First-principles data

formula	symmetry	case	functional	remark	result	observed
SnWO₅	Pm	at 5 GPa	DFT-r2SCAN	-	volume 12.4 Å³/atom	-
ZnB4Sn	Pmmm	-	rev-vdW-DF2	-	density of states within about 0.2 eV of the Fermi level 0.251 states/eV per atom	-
WHfTe4	P3m1	at 4 GPa	rev-vdW-DF2	-	change in volume -8.561 %	-
Be₂NiZnAl₂	Pm	at 12 GPa	DFT-PBE	-	longest distance from Ni to its first shell of neighbours 2.563 Å; change in volume -10.12 %	-
GeSiCSn	P3m1	-	DFT-PBEsol	-	lattice constant a 3.269 Å; lattice constant c 22.53 Å; density 5.529 g/cm³; mean distance to the nearest neighbour 2.206 Å	-
K₂SBr₃I₃	R3m	-	PET-OMat-S (machine-learned potential)	-	volume 37.0 Å³/atom	-
MoSe₂	-	freestanding sheet	DFT-HSE06	-	electron affinity 3.83 eV	-
alpha-GeTe	R3m	at 6 GPa	DFT (LDA)	doubtful: differences from other cells or methods may come from unequal k-meshes, smearings or other settings	lowest optical phonon at the zone centre (negative if imaginary) 71.40 cm⁻¹	-
MnFeCoNi	Pmm2	-	vdW-DF2	-	density of states within about 0.4 eV of the Fermi level 1.160 states/eV per atom; largest spin moment on one atom 2.536 μB	-
SnCdO₂	P4mm	on the lattice of SnZnO2	DFT (LDA)	-	calculated band gap 0.37 eV	-
CdCl₂	P-3m1	-	HSE06@PBE	-	calculated smallest direct gap 4.831 eV	CdCl2 (R-3m): band gap = 6.4 eV (single crystal, near-normal-incidence reflectance)
HfSi₅N₈	I-4	-	DFT-PBE	-	electron effective mass 0.80 m_e	-
WNi2Al	Fm-3m	at 16 GPa	DFT-PBEsol	-	lowest optical phonon at the zone centre (negative if imaginary) 183.9 cm⁻¹	-
CoNi₃Si₈	Pmmm	+2.25% shear strain between [001] and [100]	RPBE	doubtful	density of states within about 0.4 eV of the Fermi level 0.227 states/eV per atom	-
half-Heusler YPdBi	-	-	CHGNet 0.3.0+D3(BJ) (machine-learned potential)	-	volume 24.4 Å³/atom	-
NiO	R-3m	-	DFT-PBEsol	-	bulk modulus 224 GPa	bulk modulus = 173.3 GPa (trigonal, single crystal, 296 K, adiabatic, Hill average, ultrasonic pulse)
NiPS₃	-	freestanding sheet	DFT-r2SCAN	doubtful	density of states within about 0.2 eV of the Fermi level 0.614 states/eV per atom	-
Sr₂TiRuO₆	P4/mbm	-	TPSS	-	magnetic moment 0.20 μB/atom	-
ordered Ga₀.₅Al₀.₅N	R3m	+2% biaxial strain in the (0001) plane	DFT-PBE	-	volume 11.6 Å³/atom	-
Ag₂TaNbO₆	P4/mmm	on the lattice of K2TaNbO6	PBE0@PBE	-	calculated smallest direct gap 4.056 eV	-
ordered Cd₀.₂₅Mg₀.₇₅S	P4mm	-	rev-vdW-DF2	-	volume 26.2 Å³/atom	-
PtCdPb	Imma	-	PET-OMat-S (machine-learned potential)	-	bulk modulus 66 GPa	-
Ca3TiMn2O9	P-3m1	-	PBE+U	-	largest spin moment on one atom 2.940 μB	-
AgIn	P3m1	+1.6% uniaxial strain along [0001]	DFT-r2SCAN	-	lattice constant a 3.194 Å; lattice constant c 9.591 Å; density 8.728 g/cm³; mean distance to the nearest neighbour 2.920 Å; shortest distance from In to its first shell of neighbours 2.982 Å; longest distance from In to its first shell of neighbours 3.284 Å	-
Tl₆TeO₆	R-3	-	DFT-PBE	-	calculated smallest direct gap 1.603 eV	-
Zn₂HgSTe₂	P3m1	-	PET-MAD-S 1.6 (machine-learned potential)	-	shear modulus (Hill average) 20.44 GPa; Young's modulus (Hill average) 53.77 GPa; elastic constant C11 75.05 GPa; elastic constant C12 32.82 GPa; elastic constant C13 31.84 GPa; elastic constant C33 96.63 GPa	-
PbGe₅	P2₁	-1% biaxial strain in the (001) plane	DFT-PBEsol	-	longest distance from Pb to its first shell of neighbours 2.876 Å; strain normal to the (001) plane 0.741 %	-
ordered CuCl₀.₅I₀.₅	R-3m	-	DFT-PBE	-	density 5.861 g/cm³; mean distance to the nearest neighbour 2.716 Å; lattice constant a 3.918 Å; lattice constant c 18.51 Å; mean distance from the Cu site to its 6 nearest neighbours 2.739 Å	-
NiCo₂Al₂	P3m1	-	LAK	-	density of states within about 0.2 eV of the Fermi level 0.675 states/eV per atom; spin polarisation near the Fermi level -40.68 %; largest spin moment on one atom 2.043 μB	-
Ni₁₂Sn₃Sb	Pmm2	-	MACE-MPA-0 (machine-learned potential)	-	bulk modulus 165 GPa	-
ordered Sn₀.₅Ge₀.₅	I-4m2	-	DFT-PBE	-	formation energy 0.17 eV/atom	-
cotunnite-type BaI₂	-	+4.5% biaxial strain in the (001) plane	DFT-r2SCAN	-	volume 45.5 Å³/atom	unstrained BaI2 (Pnma): volume = 42.18 Å³/atom (diffraction)